Computed values

## Pb4SSe2Te (space group C2/m, no. 12)
HISS results
remark: doubtful
hole effective mass (harmonic mean over directions): 0.133 m_0

## MoFe2Ni (space group P4/mmm, no. 123), at a pressure of 2.5 GPa
LDA (VWN) results
net spin moment: 0.4 Bohr magnetons per atom

## MgGeO3 (space group P21/m, no. 11)
HSE06+D3 results
lattice constant a: 5.524 angstrom
unit-cell parameter b: 2.974 angstrom
c-axis length: 7.454 angstrom
crystal density: 3.970 g cm⁻³
nearest-neighbor distance averaged over all atoms: 1.785 angstrom
lattice angle β of the conventional cell: 98.10 °
measured: MgGeO3 (ilmenite, R-3): density = 4.97 g/cm³

## Na2Ag2Cl3Br (space group P4/mmm, no. 123)
PBEsol results
ΔEf: -1.1 eV/atom

## ordered Ba0.75Sr0.25C2 (space group C2, no. 5)
DD-RSH-CAM+SOC results
computed direct gap Eg,dir: 4.879 eV

## ordered W0.25Mo0.75 (space group P4/nmm, no. 129)
PBEsol results
phonon-limited in-plane resistivity ρab at 300 K: 5.791 micro-ohm cm
phonon-limited electrical resistivity ρc at 300 K: 6.932 micro-ohm cm
electron-phonon coupling strength λ: 0.376
mean free path of electrons at 300 K: 12.83 nm

## InAl2N3 (space group Cc, no. 9)
r2SCAN results
computed bandgap energy: 2.5 eV

## V2MoO8 (space group Cmm2)
HSE12 results
computed bandgap energy: 2.6 eV

## Fe2PtPd (space group P4/mmm, no. 123)
HISS results
remark: doubtful: it relaxed to a cell whose proportions differ from the given one's by over 8%
DOS near EF (about ±0.2 eV): 0.284 states/eV per atom
spin polarization near EF: -47.19 %
maximum atom-resolved spin moment: 3.585 μ_B

## MoBiAs (space group C2/m, no. 12)
HSE06 results
DOS near EF (about ±0.2 eV): 0.528 states/eV per atom

## ordered Mg0.5Hg0.5Te (space group Pmn21, no. 31), at a pressure of 4 GPa
HSE06 results
remark: doubtful: two programs disagree under PBEsol
computed bandgap energy: 1.6 eV

## TaGeSi (space group Fdd2, no. 43), in the MoGeSi lattice
vdW-DF-C09 results
computed bandgap energy: 0.0 eV
measured: unstrained TaGeSi (phase not stated): band gap = 0 eV (metallic, no gap)

## VW (space group Pm-3m, no. 221), SL with (m, n) = (1, 1)
PBEsol results
computed bandgap energy: 0.0 eV

## LuScSe2O6F2 (space group Pm, no. 6)
r2SCAN results
computed direct gap Eg,dir: 4.302 eV

## Cs2AuH5 (space group I4mm, no. 107)
PBEsol results
wavenumber of the lowest-lying optical phonon at the Brillouin zone centre (negative if imaginary): 48.36 cm-1
direction-averaged optical dielectric constant: 3.275
directionally averaged long-wavelength refractive index: 1.810

## Ba3Lu2O7 (space group I4/mmm, no. 139), (110) plane strained biaxially by +2%
r2SCAN results
wavenumber of the lowest-lying optical phonon at the Brillouin zone centre (negative if imaginary): 44.96 cm-1

## Ir2CuNiAl4 (space group C222, no. 21)
PBEsol results
cell volume per atom: 13 Å³/atom

## TaCrIr10 (space group C2/m, no. 12)
LDA results
remark: doubtful: it includes the strain energy of another functional's geometry
ΔEf: -0.2 eV/atom

## IrPt4 (space group I4/m, no. 87), -2% axial strain in the [110] direction
MACE-MPA-0 (machine-learned potential) results
remark: without LO-TO splitting
highest-frequency Γ mode without LO–TO splitting: 167 cm-1

## Mg2CdZn2O5 (space group R3m)
LDA results
hole effective mass (harmonic mean over directions): 0.614 m_0

## PtSiO3 (space group C2/m)
PBEsol results
remark: doubtful: it includes the strain energy of another functional's geometry
ΔEf: -1.5 eV/atom

## VRuCoSi3 (space group R3m, no. 160)
HISS results
DOS near EF (about ±0.2 eV): 0.330 states/eV per atom

## alpha-Mg3Sb2, +1% axial strain in the [0001] direction
LDA results
cell volume per atom: 26 Å³/atom
measured: unstrained Mg3Sb2 (P-3m1): volume = 26.18 Å³/atom (diffraction)

## Cd2HgSe3 (space group Cc, no. 9), (001) plane strained biaxially by +0.75%
r2SCAN results
wavenumber of the lowest-lying optical phonon at the Brillouin zone centre (negative if imaginary): 24.10 cm-1

## K3Zn2F7 (space group I4/mmm, no. 139), under biaxial strain of +2.4% in the (100) plane, other dimensions fixed
optB88-vdW results
strain energy per atom: 7.082 meV per atom
⟨σ∥⟩ (tension positive): 2.936 GPa

## V5WN6 (space group P-62m)
PBEsol results
ΔEf: -1.3 eV/atom

## MgGeN2 (space group P3m1, no. 156), -1% axial strain in the [0001] direction
r2SCAN results
average Poisson strain: 0.191 %

## Sn3Ge2Si3 (space group P3m1), at 1 GPa
HISS results
computed bandgap energy: 0.0 eV

## FeAu3 (space group I4/mmm)
HISS results
remark: without LO-TO splitting
highest-frequency Γ mode without LO–TO splitting: 161 cm-1

## rock-salt TiN, (111) plane strained biaxially by +2.4%
MACE-MPA-0 (machine-learned potential) results
cell volume per atom: 10 Å³/atom
measured: unstrained TiN (Fm-3m): volume = 9.49 Å³/atom (diffraction)

## BaNiZn (space group P63/mmc, no. 194)
PBEsol results
bulk modulus B0: 48 GPa

## HfPt3S8 (space group P-3m1), -1.5% biaxial strain in the (0001) plane
HSE06+D3(BJ) results
computed direct gap Eg,dir: 1.610 eV
strain energy per atom: 6.235 meV per atom
⟨σ∥⟩ (tension positive): -3.691 GPa